Computed values

compound & symmetry & system & method & remark & highest optical phonon frequency at Γ [1/cm] & experimental value \\
\hline
BeCu$_{2}$Cl$_{4}$ & No. 121 & at p = 8 GPa & PET-OMat-S (machine-learned potential) & without LO-TO splitting & 580 & - \\
Cu$_{2}$Al & No. 65 & - & HSE06 & doubtful: it relaxed to a cell whose proportions differ from the given one's by over 8%; without LO-TO splitting & 298 & - \\
Zn6TiO8 & Fm-3m & +1.5% uniaxial strain along [111], other dimensions held & r²SCAN & without LO-TO splitting & 627 & - \\
AlSiS$_{3}$ & No. 162 & - & HSE06+D3 & without LO-TO splitting & 634 & - \\
MgZrAuPd & No. 216 & - & PBEsol+SOC & without LO-TO splitting & 254 & - \\
Zn$_{4}$SSe$_{3}$ & No. 156 & -1.5% (0001) biaxial strain, out-of-plane dimension fixed & r²SCAN & without LO-TO splitting & 326 & - \\
MoIr & P4/mmm & - & PBEsol+SOC & without LO-TO splitting & 172 & - \\
Mg$_{4}$NbO$_{5}$ & No. 87 & - & PBEsol & without LO-TO splitting & 559 & - \\
TaRuPt4 & F-43m & - & r²SCAN & without LO-TO splitting & 311 & - \\
LiAgS & No. 216 & - & LDA & without LO-TO splitting & 278 & - \\
Ge$_{3}$P$_{4}$ & No. 215 & - & PBEsol & without LO-TO splitting & 358 & - \\
Zn$_{4}$OTe$_{3}$ & No. 215 & - & r²SCAN & without LO-TO splitting & 334 & - \\
Sn2Mo2SSe7 & P3m1 & on the lattice of Ti2Mo2SSe7 & r²SCAN+rVV10 & without LO-TO splitting & 422 & - \\
InGa$_{4}$AlN$_{6}$ & No. 156 & - & PET-MAD-S 1.6 (machine-learned potential) & without LO-TO splitting & 773 & - \\
Zr$_{2}$InN & No. 160 & - & PET-OMAD-S (machine-learned potential) & without LO-TO splitting & 512 & - \\
SrSbBiO$_{6}$ & No. 149 & uniaxial [11-20] strain of -3% & PBEsol & without LO-TO splitting & 624 & - \\
α-cristobalite SiO$_{2}$ & No. 92 & biaxial ε$_{∥}$ = +1%, (001) plane & PBEsol & without LO-TO splitting & 1188 & unstrained SiO2 (P41212): highest zone-centre phonon 1196 cm⁻¹ (powder, infrared spectroscopy) \\
NaSnN & No. 186 & - & rev-vdW-DF2 & without LO-TO splitting & 514 & - \\
GaBiO$_{4}$ & No. 65 & strained +4.5% in shear between [100] and [001] & BEEF-vdW & without LO-TO splitting & 640 & - \\
CoNiAgIr & No. 25 & uniaxial [010] strain of +1% & PBEsol & without LO-TO splitting & 251 & - \\
Ce$_{2}$N$_{2}$Se & No. 164 & - & HSE06 & without LO-TO splitting & 503 & - \\
B$_{3}$N$_{2}$P & No. 44 & +3.6% (100) biaxial strain, out-of-plane dimension fixed & MACE-MPA-0 (machine-learned potential) & without LO-TO splitting & 693 & - \\
InAlP$_{2}$ & No. 156 & at p = 4 GPa & r²SCAN & without LO-TO splitting & 442 & - \\
In$_{3}$AlP$_{2}$Sb$_{2}$ & No. 25 & - & optPBE-vdW & without LO-TO splitting & 340 & - \\